## Si11Sn3 (R3m)
PET-OMAD-S (machine-learned potential) results
cell volume per atom: 22.8 A^3/atom

## TiTa4Mo (C2/m)
r²SCAN results
cell volume per atom: 17.4 A^3/atom

## BaGe2PdSi (I4mm)
HSE06 results
cell volume per atom: 20.9 A^3/atom

## zeta′-Au5Sn, -0.75% axial strain in the [0001] direction
r²SCAN results
cell volume per atom: 18.4 A^3/atom
observed: unstrained Au5Sn (R32): volume = 17.88 Å³/atom (diffraction)